Within r²SCAN, a sheet of NbSnSe2Te2 is found to have a near-Fermi-level density of states (DOS, window half-width ≈ 0.2 eV) of 0.413 states/eV per atom. MgCdSe<sub>2</sub> (Pmn2<sub>1</sub>) was studied in GGA-PBEsol, where its ρ equals 4.505 g/cm3 and its average distance from each atom to its closest neighbor equals 2.586 Å. Within PET-OMat-S (machine-learned potential), Ti<sub>4</sub>NiP (P4/mcc) ((100) biaxial strain, ε = +0.75%) is found to have an average volume per atom of 14.8 Å³ per atom. Pd<sub>2</sub>NiSi<sub>6</sub> (I4/mmm) was studied in GGA-PBE, where its near-Fermi-level density of states (DOS, window half-width ≈ 0.2 eV) equals 0.330 states/eV per atom. Within GGA-PBEsol, Mn<sub>4</sub>GaAlB<sub>4</sub> (Cmmm) is found to have an average volume per atom of 8.9 Å³ per atom. YInGa2O6 (P-3m1) was studied in r²SCAN, where its ΔE<sub>f</sub> equals -2.46 eV per atom. In the lab, unstrained LiO (P63/mmc) shows an optical gap of 3.0 eV (powder, 295 K, UV/Vis diffuse reflectance). Within PBE0@PBE, hexagonal LiO (P63/mmc) (+0.75% biaxial strain in the (0001) plane) is found to have a theoretical band gap of 5.23 eV. PbSiF6 (R-3) was studied in SevenNet-0 (machine-learned potential) (remark: without LO-TO splitting), where its top zone-centre optical mode equals 640 cm^-1. Within GGA-PBE, TiNb3Co8 (P-4m2) (-1.5% biaxial strain in the (001) plane) is found to have a near-Fermi-level density of states (DOS, window half-width ≈ 0.4 eV) of 1.514 states/eV per atom, a spin polarization ratio near the Fermi energy of -10.28 %, a largest local magnetic moment (spin contribution) of 0.418 μB, an elastic strain energy of 6.615 meV per atom and a mean in-plane normal stress in the tension-positive convention of -5.794 GPa. Measurements on MgSiO3 (R-3) find a bulk modulus of 212 GPa (ilmenite structure, 298 K, adiabatic). akimotoite (MgSiO3) (R-3) was studied in rigid-ion Morse (force field), where its incompressibility equals 190 GPa. Ni7AuIn4 (P-6m2) (at 16 GPa) was studied in r²SCAN, where its near-Fermi-level density of states (DOS, window half-width ≈ 0.4 eV) equals 0.561 states/eV per atom. RhCo (R-3m) was studied in GGA-PBEsol, where its ρ<sub>0λ</sub> averaged over transport directions equals 4.103 10⁻¹⁶ Ω m², its bulk resistivity × MFP, basal plane equals 3.956 10⁻¹⁶ Ω m² and its out-of-plane (c-axis) ρλ product equals 4.434 10⁻¹⁶ Ω m². Measurements on CuAlO2 (rhombohedral, R-3m) find a density of 5.104 g/cm³ (X-ray). CuAlO<sub>2</sub> (P4mm) was studied in GGA-PBE, where its ρ equals 4.601 g/cm3, its cell length a equals 3.632 Å and its average of the 4 shortest interatomic distances from the Al site equals 1.818 Å. Within GGA-PBEsol, Mo<sub>3</sub>Ir (Pmm2) is found to have a ΔE<sub>f</sub> of 0.04 eV per atom. Measurements on unstrained BaAgAs (P63/mmc) find a volume of 27.32 Å³/atom (diffraction). Within TPSS, BaAgAs (P63/mmc) (-0.75% uniaxial strain along [0001]) is found to have an average volume per atom of 27.6 Å³ per atom. Sn<sub>2</sub>PtS<sub>6</sub> (P-3m1) was studied in LDA, where its G<sub>VRH</sub> equals 30.18 GPa, its VRH Young's modulus equals 75.47 GPa, its single-crystal elastic constant C11 equals 165.5 GPa, its single-crystal elastic constant C12 equals 49.88 GPa and its single-crystal elastic constant C13 equals 31.42 GPa. Within GGA-PBEsol, Au<sub>3</sub>Pd<sub>2</sub>Cu<sub>2</sub>Al<sub>2</sub> (P3m1) ([0001] axis strained uniaxially by +0.75%) is found to have a cell length a of 4.319 Å, a c-axis length of 8.288 Å, a ρ of 12.22 g/cm3, an average distance from each atom to its closest neighbor of 2.582 Å, a min. Au–1NN distance of 2.562 Å and a distance from gold to the furthest atom in its first coordination sphere of 3.119 Å. Within GGA-PBE, La<sub>2</sub>Ni<sub>12</sub>As<sub>7</sub> (P-6) is found to have an average volume per atom of 14.4 Å³ per atom. Zn<sub>4</sub>S<sub>3</sub>O (P3m1) ((0001) biaxial strain, ε = -2%) was studied in HSE, where its theoretical minimum direct band gap equals 1.807 eV. MgCdZnTe<sub>3</sub> (P3m1) was studied in GGA-PBE, where its single-crystal elastic constant C13 equals 23.52 GPa, its single-crystal elastic constant C33 equals 66.68 GPa and its single-crystal elastic constant C44 equals 12.84 GPa. SnGe<sub>3</sub>Se<sub>4</sub> (Cm) was studied in GGA-PBE, where its reciprocal of the direction-averaged inverse hole effective mass equals 0.409 m0. BaSc<sub>2</sub>NbO<sub>6</sub> (R32) was studied in GGA-PBE, where its theoretical band gap equals 0.00 eV. Within GLLB-SC, CaSrTi<sub>2</sub>O<sub>6</sub> (P4mm) (remark: doubtful) is found to have an average electron effective mass of 0.85 m0. In experiments on GeBi2Te4 (R-3m), the band gap is 0.2 eV. Within rVV10, GeBi<sub>2</sub>Te<sub>4</sub> (R-3m) is found to have a theoretical band gap of 0.51 eV.